Simulation summary

Calculations on the point defect O$_{\mathrm{i}}^{0}$ in rhombohedral H$_6$Cu$_3$NiO$_6$Cl$_2$ (R$\bar{3}$m) (36-atom cell) with GW (G0W0 from r2SCAN) (remark: doubtful) yield a computed largest gap near E$_F$ of 2.985 eV and a computed HOMO-LUMO gap of 2.985 eV.

With HSE06, we obtain for the point defect N$_{\mathrm{O}}$ (next to 1 Fe and 3 Ti) in pseudobrookite-type FeTi$_2$O$_5$ (1 in 30) (remark: doubtful) a computed largest gap near E$_F$ of 0.965 eV.

With TASK, we obtain for the point defect Te$_{\mathrm{Se}}^{0}$ (site 1 of 3) in rhombohedral Pb$_3$CdSe$_3$Te (R3m) (32-atom cell) a computed largest gap near E$_F$ of 1.367 eV and a computed HOMO-LUMO gap of 1.367 eV.

With HSE06, we obtain for the point defect Cs$_{\mathrm{K}}^{0}$ in rhombohedral Cs$_2$K$_2$HgAs$_2$ (R$\bar{3}$m) (28-atom cell) a computed largest gap near E$_F$ of 1.287 eV and a computed HOMO-LUMO gap of 1.287 eV.

Calculations on KIBr2 (R-3m) with DD-r2SCANH yield a computed largest gap near E$_F$ of 4.433 eV and a computed HOMO-LUMO gap of 4.433 eV.

Calculations on Sb substituting for Bi in Bi2OS2 (Ibam) (1 in 12) with HSE06 (remark: doubtful: the cells may differ in a second way, such as a distortion that only some of them made, so their differences needn't come from the stated change) yield a computed largest gap near E$_F$ of 2.263 eV and a computed HOMO-LUMO gap of 2.263 eV. As measured, undoped Bi2OS2 (tetragonal layered, CeOBiS2 type, P4/nmm) has a band gap of 0.99 eV (powder, diffuse reflectance).

With HSE06, we obtain for a neutral V vacancy in CsVN2 (Fd-3m) (32-atom cell) a computed largest gap near E$_F$ of 0.660 eV, a computed HOMO-LUMO gap of 0.000 eV, a total magnetization of the cell of 5 Bohr magnetons and a maximum atom-resolved spin moment of 0.490 Bohr magnetons.

Calculations on the point defect Lu$_{\mathrm{Sr}}$ in orthorhombic CsSrCO$_3$F (Amm2) (1 in 4) with HSE06 yield a computed largest gap near E$_F$ of 5.730 eV and a computed HOMO-LUMO gap of 0.000 eV.

Calculations on ScAgTe2 (R3m) with HSE06 yield a computed largest gap near E$_F$ of 1.008 eV and a computed HOMO-LUMO gap of 1.008 eV.

Calculations on the point defect Cd$_{\mathrm{Zn}}^{0}$ (next to 4 Se) in trigonal Cd$_4$Zn$_2$Se$_5$Te (P3m1) (36-atom cell) with HSE06 yield a computed largest gap near E$_F$ of 0.759 eV and a computed HOMO-LUMO gap of 0.759 eV.

With r2SCAN0, we obtain for double perovskite Cs$_2$AgAuCl$_6$ (I4/mmm) (remark: doubtful) a computed largest gap near E$_F$ of 2.302 eV.

Calculations on the point defect S$_{\mathrm{Te}}$ (site 4 of 5) in monoclinic Cd$_3$Hg$_3$SeTe$_5$ (Cm) (10% S) with HSE06 yield a computed largest gap near E$_F$ of 0.486 eV and a computed HOMO-LUMO gap of 0.486 eV.